Calculated properties

| compound | space group | system | theory | remark | result | experiment |
|---|---|---|---|---|---|---|
| wurtzite MgO | P63mc | +3% biaxial strain in the (11-20) plane | DFT-PBEsol | - | volume 12.2 A^3/atom | unstrained MgO (Fm-3m): volume = 9.34 Å³/atom (diffraction) |
| HfY$_2$GeO$_7$ | Cm | +1.6% uniaxial strain along [010], other dimensions held | HSE06@PBE | - | calculated smallest direct gap 6.062 eV | - |
| GeSi5N8 | Pm | +2% uniaxial strain along [010] | DFT-PBEsol | doubtful: two programs disagree under PBEsol | strain energy 6.062 meV per atom | - |
| AlGa$_6$InN$_8$ | Pm | +0.5% biaxial strain in the (010) plane | HSE06@PBE | - | calculated smallest direct gap 2.639 eV | - |
| PbNa$_4$O$_4$ | P$\bar{1}$ | - | DFT-PBE | doubtful | hole eff. mass (directional harmonic avg.) 1.607 m0 | - |
| ZnCdSeTe | P3m1 | +1.6% uniaxial strain along [11-20] | HSE06@PBE | - | calculated VBM–CBM gap 1.51 eV | - |
| AgNi | Pm$\bar{3}$m | - | DFT-PBEsol | - | total magnetic moment per atom 0.09 Bohr magnetons per atom | - |
| ordered CdSe$_{0.5}$Te$_{0.5}$ | R3m | -2% biaxial strain in the (0001) plane | PET-MAD-S 1.6+D3(BJ) (machine-learned potential) | without LO-TO splitting | highest phonon wavenumber at q = 0 (without LO–TO splitting) 181 cm^-1 | - |
| PbSnAsBi | R3m | - | DFT-PBE | - | enthalpy of formation 0.15 eV per atom | - |
| CoPt$_3$GeSi$_3$ | Pm | - | DFT-PBE | - | electronic density of states near the Fermi level (within about 0.2 eV) 0.302 states/eV per atom | - |
| trigonal Se | P3$_2$21 | -3.6% biaxial strain in the (10-10) plane, other dimensions held | vdW-DF-cx | - | calculated smallest direct gap 0.559 eV | unstrained Se (P3221): smallest direct gap = 1.95 eV (at an unstated temperature) |
| NaSrV2O6 | P4/mmm | - | PBE+U | - | max. atomic spin moment m$_s$ 0.680 μ_B | - |
| tetragonal WSi2 | I4/mmm | +1.2% uniaxial strain along [110] | PET-OMAD-S (machine-learned potential) | without LO-TO splitting | highest phonon wavenumber at q = 0 (without LO–TO splitting) 426 cm^-1 | WSi2 (I4/mmm): highest zone-centre phonon = 450 cm⁻¹ (film, Raman scattering) |
| In5P4As | R3m | - | PET-MAD-S 1.6 (machine-learned potential) | - | VRH shear modulus G 28.26 GPa; aggregate Young's modulus Y (VRH) 73.74 GPa; Poisson's ratio (Voigt–Reuss–Hill average) 0.305; estimated Vickers hardness (empirical correlation) 4.267 GPa; isotropic aggregate V$_P$ 4.535 km/s; transverse elastic wave velocity in the polycrystal 2.403 km/s | - |
| PdBi | P6$_3$/mmc | +0.8% uniaxial strain along [1-100] | CHGNet 0.3.0 (machine-learned potential) | - | strain energy 0.021 meV per atom; applied uniaxial stress (σ > 0 for tension) 0.049 GPa | - |
| PdIr3GeSi3 | Pm | on the lattice of PdNi3GeSi3 | DFT-r2SCAN | - | calculated VBM–CBM gap 0.00 eV | - |
| Nb$_4$LiNa$_3$O$_{12}$ | C2 | -1.5% biaxial strain in the (001) plane | DFT-PBEsol | - | volume 13.1 A^3/atom | - |
| ordered GaP$_{0.5}$As$_{0.5}$ | P3m1 | +1.5% biaxial strain in the (0001) plane | DFT (LDA) | - | calculated smallest direct gap 0.588 eV | GaP0.5As0.5 (alloy, F-43m): smallest direct gap = 2.04 eV (polycrystal, 1e+17 carriers per cm³, 300 K, electroreflectance) |
| LaCl$_3$ | - | 2D sheet | DFT-PBEsol | - | ionization potential 8.25 eV | - |
| GaIr$_2$Sb | P$\bar{6}$m2 | - | DFT-PBE | - | enthalpy of formation -0.23 eV per atom | - |
| ScTeCl | - | sheet | DFT-r2SCAN | doubtful | ionization potential 5.00 eV | - |
| MnKB$_3$O$_6$ | P$\bar{1}$ | - | PBE+U | - | total magnetic moment per atom 0.00 Bohr magnetons per atom | - |
| ZrAl$_2$PbO$_6$ | R32 | on the lattice of BaAl2ZrO6 | DFT (LDA) | - | calculated smallest direct gap 2.775 eV | - |
| rhombohedral Mg₂AsBr | R3m | - | DFT-PBE | - | a-axis lattice constant 4.410 Å; lattice constant c 21.29 Å; ρ 2.826 g/cm3; mean nearest-neighbour (NN) spacing 2.580 Å; smallest first-neighbour distance of magnesium 2.478 Å; distance from Mg to its farthest first-shell neighbor 2.555 Å | - |